1. Al2Se5 (space group #87): DFT (LDA) formation energy -0.57 eV per atom
2. AlN (space group F-43m): GLLB-SC calculated smallest direct gap 6.423 eV; vs expt.: AlN (F-43m): smallest direct gap = 5.93 eV (film, spectroscopic ellipsometry)
3. ScGa2N3 (space group #44), on the lattice of ScIn2N3: DFT-PBEsol lowest optical phonon at the zone centre (negative if imaginary) 137.8 cm⁻¹, mean electronic relative permittivity 7.327, long-wavelength refractive index (mean over directions) 2.707
4. MoSi (space group Pm-3m): PET-OMat-S (machine-learned potential) volume 14.1 Å³ per atom
5. InGa3BBi5 (space group R3m): r2SCAN+SOC volume 31.4 Å³ per atom
6. Ru2IrAg (space group #47): DFT-PBEsol formation energy 0.37 eV per atom
7. Li2ScGaS4 (space group #82): DFT (r2SCAN) (remark: doubtful) hole mass (harmonic mean over directions) 1.840 m_e
8. Pt2B (space group P63/mmc), +2.25% biaxial strain in the (0001) plane, other dimensions held: DFT-PBEsol density of states within about 0.2 eV of the Fermi level 0.581 states/eV per atom, energy relative to the unstrained cell 19.80 meV/atom, mean in-plane stress, positive in tension 10.45 GPa
9. MoIr7 (space group #225): HSEsol volume 13.8 Å³ per atom
10. Ta3Pb (space group #123): hybrid DFT (HSE06) volume 19.1 Å³ per atom
11. Zr2WIn (space group #123): DFT (LDA) volume 19.3 Å³ per atom
12. YCo2Sn (space group #139), on the lattice of YRh2Sn: hybrid DFT (HSE06) density of states within about 0.2 eV of the Fermi level 0.373 states/eV per atom, spin polarisation near the Fermi level -55.01 %, largest spin moment on one atom 1.842 μB
13. MgPt6Ag (space group #225): hybrid DFT (HSE06) (remark: without LO-TO splitting) highest zone-center phonon 262 cm⁻¹
14. SrMgS2O8 (space group R-3), +1.5% biaxial strain in the (0001) plane: DFT-PBEsol lowest optical phonon at the zone centre (negative if imaginary) 84.21 cm⁻¹
15. Cu2ZnSiTe4 (space group I-4): DFT (r2SCAN) lowest optical phonon at the zone centre (negative if imaginary) 58.01 cm⁻¹
16. ordered Ga0.5Al0.5N (space group #115), +1.6% biaxial strain in the (001) plane: DFT (r2SCAN) calculated smallest direct gap 3.145 eV
17. Ag2GaAl2 (space group #164): SevenNet-l3i5 (machine-learned potential) volume 18.9 Å³ per atom
18. RbLiMgSe2 (space group #119): DFT-PBEsol mean electronic relative permittivity 4.351, long-wavelength refractive index (mean over directions) 2.086, birefringence (extraordinary less ordinary index) -0.082
19. ordered InAs0.25P0.75 (space group #221): DFT (LDA) density of states within about 0.2 eV of the Fermi level 0.592 states/eV per atom
20. RbLiHfF6 (space group P312): G0W0+BSE binding energy of the lowest direct exciton 3.460 eV, energy of the lowest bright exciton 7.879 eV, refractive index at 589 nm with excitons 1.441
21. InGeGaTe3 (space group #107), +2% biaxial strain in the (100) plane: PET-OMat-S (machine-learned potential) energy relative to the unstrained cell 3.719 meV/atom, mean in-plane stress, positive in tension 1.030 GPa
22. TiTe3 (space group #123): DFT-PBEsol (remark: without LO-TO splitting) highest zone-center phonon 175 cm⁻¹
23. ordered Pt3Si1.5Ge0.5 (space group #12): PET-OMat-S (machine-learned potential) formation energy -0.61 eV per atom
24. gamma-CsPbI3 (space group #62), -0.5% biaxial strain in the (001) plane: DFT-PBEsol volume 43.5 Å³ per atom; vs expt.: unstrained CsPbI3 (Pnma): volume = 44.39 Å³/atom (293 K, diffraction)
25. LiIrS2 (space group #166): r2SCAN+D3(BJ) volume 15.7 Å³ per atom
26. SrMgZnSi2 (space group #119): DFT-PBEsol formation energy -0.34 eV per atom
27. NaAlVO4 (space group #82): MACE-MPA-0 (machine-learned potential) elastic constant C44 23.98 GPa, Poisson's ratio (Hill average) 0.299, longitudinal speed of sound in a polycrystal 5.308 km/s, transverse speed of sound in a polycrystal 2.842 km/s, elastic Debye temperature 379.3 K
28. AlNb2B6 (space group P6/mmm): DFT (r2SCAN) density of states within about 0.2 eV of the Fermi level 0.236 states/eV per atom
29. YP5 (space group P21/m), -1.6% uniaxial strain along [010]: DFT-PBEsol energy relative to the unstrained cell 2.367 meV/atom, uniaxial stress, positive in tension -2.412 GPa
30. Y4HfRu (space group P4/mmm), on the lattice of Sc4HfRu: DFT (LDA) density of states within about 0.2 eV of the Fermi level 0.995 states/eV per atom
31. AgGaI4 (space group #82), at 3 GPa: HISS calculated smallest direct gap 3.486 eV
32. GdOH (space group P4/nmm): hybrid DFT (HSE06) (remark: without LO-TO splitting) highest zone-center phonon 1229 cm⁻¹